Al2 Ga6 S3 Se5 (P3m1), at 2 GPa / GW (G0W0 from r²SCAN) / theoretical band gap 1.77 eV
Ni1 Si1 (Pmmn) / HSE06 / theoretical band gap 0.00 eV [experimental value: Ni1 Si1 (Pnma): band gap = 0 eV (a metal, no gap)]
SiO2 (P6322), -3% uniaxial strain along [1-100] / PBEsol+D3(BJ) (remark: doubtful: the cells may differ in a second way, such as a distortion that only some of them made, so their differences needn't come from the stated change) / theoretical band gap 5.65 eV [experimental value: unstrained SiO2 (phase not stated): band gap = 9.0 eV (indirect)]
Co1 Fe2 Mn3 (P2/m) / AM05 / theoretical band gap 0.00 eV
CO2-III / LDA / theoretical band gap 6.35 eV
Cu3 Sc3 Se8 Si1 (P-4), on the lattice of Cu3Ga3SiSe8 / HSE06 / theoretical band gap 2.29 eV
Cl1 Se1 Y1 (Pmmn), on the lattice of YSCl / MN15 / theoretical band gap 4.37 eV
K2 O4 P1 Tl1 (Imm2), -1.5% biaxial strain in the (001) plane / r²SCAN / theoretical band gap 4.16 eV
Mg4 Ni3 Pd3 Ta2 (P4/mmm), on the lattice of Mg4Ta2Pd3Pt3 / r²SCAN+rVV10 / theoretical band gap 0.00 eV
In3 Sb1 Se6 (P21/m) / HSEsol / theoretical band gap 1.62 eV
Al1 Cu2 Ti1 (Fm-3m), on the lattice of TiIr2Al / LDA (VWN) / theoretical band gap 0.00 eV
AlPSnS (P3m1) / rSCAN / theoretical band gap 1.23 eV
ScCoBC (Pm), Pm order with 33% unlike pairs / HSE06 / theoretical band gap 0.00 eV
SnSe2 (R-3m), +1% uniaxial strain along [11-20] / HSE06+D3 / theoretical band gap 1.10 eV [experimental value: unstrained SnSe2 (phase not stated): band gap = 1.0 eV (single crystal, indirect, forbidden transitions, optical absorption)]
H1 Nb1 S2 (R3m) / optB88-vdW / theoretical band gap 1.70 eV
Ba4 Hf3 Se10 (I4/mmm) / HSE06 / theoretical band gap 0.94 eV